Calculated properties

According to PBE+U, Cr3Ni2O8V [Cm] has a magnetic moment of 0.07 μB/atom. According to PBE, HfSiO4 [R-3m] has a density of 3.305 g/cm³, a mean distance to the nearest neighbour of 1.748 Å, a lattice constant a of 5.551 Å, a lattice constant c of 30.57 Å and a mean distance from the Hf site to its 4 nearest neighbours of 1.914 Å. Measurements on HfSiO4 (tetragonal, I41/amd) find a density of 7 g/cm³ (298 K). According to PBE, A-type O3Pr2 [P-3m1] (uniaxial strain ∥ [1-100]: -3%) has a calculated band gap of 0.00 eV. In the lab, unstrained O3Pr2 (P-3m1) shows a band gap of 3.9 eV (single crystal, optical absorption edge). According to B3LYP, O2Si [I41/amd] has a calculated smallest direct gap of 8.861 eV. Measurements on O2Si (P42/mnm) find an optical gap of 8.75 eV (single crystal, 290 K, optical absorption threshold). According to PBEsol, zinc blende InN has a transverse speed of sound in a polycrystal of 2.767 km/s and an elastic Debye temperature of 370.9 K. Experiment gives InN (P63mc) a Debye temperature of 660 K (calorimetric, fit over narrow temperature range, heat capacity Debye fit). According to r²SCAN, MoSe2Te2W [P3m1] (remark: doubtful: it includes the strain energy of another functional's geometry) has a formation energy of -0.38 eV/atom. According to LDA, AlO4Ta [Pbcn] (biaxially strained by -0.5% in the (001) plane) (remark: doubtful) has a hole mass (harmonic mean over directions) of 1.436 m_e. At the MACE-MPA-0+D3(BJ) (machine-learned potential) level, O4ScTa [Cmc21] (remark: without LO-TO splitting) shows a highest zone-center phonon of 967 cm-1. At the AM05 level, BiO6Sr2Ti [Fm-3m] (same cell size and shape as Sr2AlBiO6) shows a calculated band gap of 0.00 eV. According to PBE, GaInN4Sc2 [Pmm2] has a calculated band gap of 1.64 eV. At the r²SCAN level, Al4AuCu [I422] shows a calculated band gap of 0.00 eV. At the PET-MAD-S 1.6 (machine-learned potential) level, Li5AgCl6 [P-3m1] (-1.5% uniaxial strain along [1-100]) shows an energy relative to the unstrained cell of 0.619 meV/atom and a uniaxial stress, positive in tension of -0.769 GPa.